a Pourbaix diagram (r²SCAN+U, with tabulated energies of ions and oxides) predicts that NiTaO4 (P2/c) has a highest atomic fraction in aqueous or gaseous species (excluding O and H atoms) at pH 0 over the potential range 1.23 to 1.8 V of 50 %, a PBR based on oxygen-containing solid products at the largest decomposition driving force (pH 0, 1.23 to 1.8 V) of 0.7 and a maximum Pourbaix decomposition energy at pH 0 from 1.23 to 1.8 V of 0.23 eV per atom.

a Pourbaix diagram (r²SCAN+U, with tabulated energies of ions and oxides) gives MnGeO4 (Cmmm) a highest atomic fraction in aqueous or gaseous species (excluding O and H atoms) at pH 0 over the potential range 1.23 to 1.8 V of 100 %, a PBR based on oxygen-containing solid products at the largest decomposition driving force (pH 0, 1.23 to 1.8 V) of 0.0 and a maximum Pourbaix decomposition energy at pH 0 from 1.23 to 1.8 V of 0.12 eV per atom.